| Formula | Symmetry | System | Theory | Remark | Top optical phonon [cm-1] | experimental value |
|---|---|---|---|---|---|---|
| GaAlNAs | P3m1 | - | SevenNet-l3i5 (machine-learned potential) | without LO-TO splitting | 610 | - |
| tetragonal Ge1 Mg2 Si1 Sr2 | P4mm | ε_[110] = -0.75%, uniaxial | PBEsol | without LO-TO splitting | 290 | - |
| B2 CoAl | - | shear strain of +1.2% between the [110] and [001] directions | MEAM (force field) | without LO-TO splitting | 312 | - |
| Ba4Y3LuO10 | Cm | -3% biaxial strain in the (010) plane | r²SCAN | without LO-TO splitting | 725 | - |
| Ga3BP3As | Amm2 | - | PET-OMat-S (machine-learned potential) | without LO-TO splitting | 604 | - |
| monoclinic Li2 Sc2 Se3 Te1 | C2 | - | r²SCAN | without LO-TO splitting | 314 | - |
| trigonal Se1 Sn1 Te3 Ti1 | P3m1 | - | r²SCAN+rVV10 | without LO-TO splitting | 261 | - |
| tetragonal Ga1 Nb4 Si1 | I422 | - | MACE-MPA-0 (machine-learned potential) | without LO-TO splitting | 309 | - |
| BaRhAsO6 | P312 | on the lattice of BaRhSbO6 | PBEsol | without LO-TO splitting | 651 | - |
| MgHgSn2P4 | I-4 | +1.6% uniaxial strain along [001], other dimensions held | HSE06 | without LO-TO splitting | 360 | - |
| TaVAu6 | Cmmm | - | r²SCAN | without LO-TO splitting | 180 | - |
| rhombohedral Ag1 I6 In1 Na1 Y1 | R3 | (0001)-plane biaxial strain: -1% | PET-MAD-S 1.6 (machine-learned potential) | without LO-TO splitting | 163 | - |
| orthorhombic Pb2 Se1 Te1 | Pmm2 | - | HISS | without LO-TO splitting | 98 | - |
| Ca2LaTaO6 | R-3 | at 5 GPa | PBEsol | without LO-TO splitting | 781 | - |
| Zr4RuCu | P4/mmm | - | PBEsol | without LO-TO splitting | 239 | - |
| Mn2InGe | I4mm | - | PBEsol | without LO-TO splitting | 365 | - |
| monoclinic Hg6 S2 Se1 Te3 | Cm | same cell size and shape as Cd6S2Te3Se | PET-MAD-S 1.6 (machine-learned potential) | without LO-TO splitting | 248 | - |
| cubic Mn1 Rh1 Sn1 Ti1 | F-43m | - | r²SCAN | without LO-TO splitting | 250 | - |
| tetragonal As1 Cd4 Cs1 P2 | P4/mmm | - | r²SCAN | without LO-TO splitting | 258 | - |
| trigonal C1 Ge4 Pb1 | P3m1 | - | HSE06 | without LO-TO splitting | 668 | - |
| trigonal Ga2 Sr1 Y1 Zn2 | P-3m1 | - | LDA | without LO-TO splitting | 229 | - |
| tetragonal Au1 Cu1 Li1 P1 Se4 | I-4 | ε_[001] = +1%, uniaxial | PET-MAD-S 1.6 (machine-learned potential) | without LO-TO splitting | 379 | - |
| orthorhombic Al1 V5 | Cmmm | same cell size and shape as Nb5Al | PBEsol | without LO-TO splitting | 274 | - |
| monoclinic In6 Nb1 Sb1 Te4 | C2/m | - | PBEsol | without LO-TO splitting | 181 | - |
| TaCuAl | Imma | - | r²SCAN | without LO-TO splitting | 517 | - |
| rhombohedral Ge1 La1 Ni2 | R-3m | - | PBEsol | without LO-TO splitting | 263 | - |
| Na2LaScSeS3 | Pm | - | PBEsol | without LO-TO splitting | 274 | - |
| trigonal Al2 As4 B1 Ga1 | P3m1 | same cell size and shape as GaAl2BP4 | PBEsol | without LO-TO splitting | 680 | - |
| tetragonal Ca1 In1 Pt2 Ti1 | I-4m2 | - | r²SCAN | without LO-TO splitting | 231 | - |
| rhombohedral Hg3 Mg2 S1 Te4 | R3m | - | MACE-MPA-0 (machine-learned potential) | without LO-TO splitting | 250 | - |
| orthorhombic C1 O2 | Pnma | 3 GPa | r²SCAN+D3(BJ) | without LO-TO splitting | 2433 | C1 O2 (alpha-C1 O2 (cubic), Pa-3): highest zone-centre phonon = 2344 cm⁻¹ (film, 65 K, infrared transmission spectroscopy) |
| BeZnSe2 | Pmc21 | - | HSE06 | without LO-TO splitting | 528 | - |